## PdCoO2 delafossite(11-20) slab, 4.3 Å film
PBE results
WF: 4.74 eV
expt.: PdCoO2 (R-3m): work function 7.8 eV (single crystal, (0001) face, scanning tunnelling microscopy)

## ordered Ga0.5Al0.5As(010) slab (No. 8), 4.0 Å film
PBEsol results
IP: 5.67 eV

## copper(II) telluride, Se replacing Te in a sheet, 1 in 16
r2SCAN results
mean density of states in a window of roughly ±0.4 eV centred on E_F: 0.356 states/eV per atom

## Te6O11Br2 (Cmcm), S substituting for Br, 1 in 4
HSE06+D3(BJ)-ATM results
computed largest energy gap near the Fermi level: 1.686 eV
computed highest occupied to lowest unoccupied eigenvalue gap: 1.522 eV
total spin moment per cell: 1 μ_B
largest single-site spin moment (m_max): 0.638 μ_B